## Ag8Cd15Al8SnS32 [I-4]
HSEsol results
calculated E_gap: 1.46 eV

## triclinic CsSnSe3 [P-1]
HSE06 results
calculated E_gap: 2.07 eV

## polar orthorhombic ZrO2
HSE06 results
calculated E_gap: 5.54 eV
lab value: ZrO2 (phase not stated): band gap 5.8 eV (indirect)

## monoclinic Ca7NbSi2N9 [P2_1/m]
HSE06 results
calculated E_gap: 3.16 eV

## Y16InRu15O48 [P-1]
HSE06 results
calculated E_gap: 1.74 eV

## FeNbO4 [C2/m]
HSE06 results
calculated E_gap: 3.67 eV
lab value: FeNbO4 (alloy, Pbcn): band gap 2.08 eV (photoelectrochemical spectral response)

## ScInTe3 [R3m]
HSE06 results
calculated E_gap: 1.12 eV

## tetragonal NOClF4 [I4cm]
DD-r2SCANH results
calculated E_gap: 5.94 eV

## LaAsO3 [P21/c]
DD-r2SCANH with spin-orbit coupling results
calculated E_gap: 5.68 eV

## tetragonal Zn5Al2S8 [I-4m2]
G0W0 with spin-orbit coupling results
calculated E_gap: 4.07 eV

## orthorhombic RbYMnTe3 [Cmcm]
HSE06 results
calculated E_gap: 2.20 eV

## monoclinic Pr2Ni5B4 [C2/m]
r²SCAN results
remark: 4f levels left out
calculated E_gap: 0.00 eV

## rhombohedral MgAl2Se4 [R-3m]
HSE06 results
calculated E_gap: 2.00 eV

## wurtzstannite Cu2ZnSiSe4
HSE06 results
calculated E_gap: 1.72 eV
lab value: band gap 2.15 eV (wurtz-stannite, indirect, E perpendicular to c, extrapolated to 0 K)

## orthorhombic Y12Co5Bi [Immm]
r²SCAN results
calculated E_gap: 0.00 eV

## monoclinic ordered K2Ge0.125Si0.875SeS2 [Cm]
HSE06 results
calculated E_gap: 3.33 eV

## triclinic Sc15In16VS48 [P1]
HSE06+D3 results
calculated E_gap: 2.01 eV

## YbCuAl2 [R-3m]
r²SCAN results
calculated E_gap: 0.00 eV

## monoclinic Ti9SnO20 [C2/m]
an optimally tuned hybrid with spin-orbit coupling results
calculated E_gap: 3.61 eV

## hexagonal ZrBeSi [P6_3/mmc]
PBEsol results
calculated E_gap: 0.00 eV

## BiGaO4 [Cmmm]
HSE06 results
calculated E_gap: 0.85 eV

## hexagonal LiTaO2 [P6_3/mmc]
DD-RSH-CAM with spin-orbit coupling results
calculated E_gap: 2.73 eV

## β-Zn2V2O7 [C2/m]
HSE06 results
calculated E_gap: 3.99 eV

## MgCl6 [C2/m]
HSE06 results
calculated E_gap: 3.41 eV

## Gd8Lu7YO24 [P-1]
r²SCAN results
calculated E_gap: 4.34 eV

## Hf2ZrGe2 [Cmmm]
r²SCAN results
calculated E_gap: 0.00 eV

## orthorhombic Cs2HoF5 [Pnma]
HSE06 results
remark: 4f levels left out
calculated E_gap: 8.75 eV

## hexagonal Hf10Ga3Sb3 [P-62m]
r²SCAN results
calculated E_gap: 0.00 eV

## rutile CrO2
r2SCAN+U results
calculated E_gap: 0.00 eV

## rhombohedral Rb12Li5AuAl6H36 [R-3], without spin polarization
r2SCANh results
calculated E_gap: 2.71 eV

## orthorhombic Sc4InS6 [Cmcm]
r2SCAN+rVV10 results
calculated E_gap: 0.00 eV

## hexagonal Hf3PbC2 [P6_3/mmc]
r²SCAN results
calculated E_gap: 0.00 eV